IrCo3 (P-6m2) | DFT (PBE) | density of states within about 0.4 eV of the Fermi level: 1.163 states/eV per atom | spin polarisation near the Fermi level: -26.24 % | largest spin moment on one atom: 1.710 μB
GeBiSbTe4 (No. 160) | rev-vdW-DF2 | formation energy: -0.14 eV/atom
molybdomenite (lead(II) selenite) | rVV10 | lattice constant a: 4.535 Å | lattice constant b: 5.611 Å | lattice constant c: 6.697 Å | density: 6.800 g/cm³ | mean distance to the nearest neighbour: 1.905 Å | β of the conventional cell: 106.7 ° [measured: a = 4.544, b = 5.514, c = 6.634 Å (single crystal, single-crystal X-ray diffraction, on the paper's own axes), density 7.12 g/cm³ (molybdomenite, monoclinic, X-ray density)]
ordered Ta0.25Nb0.75P (No. 5) | DFT (PBEsol) | volume: 15.5 Å³/atom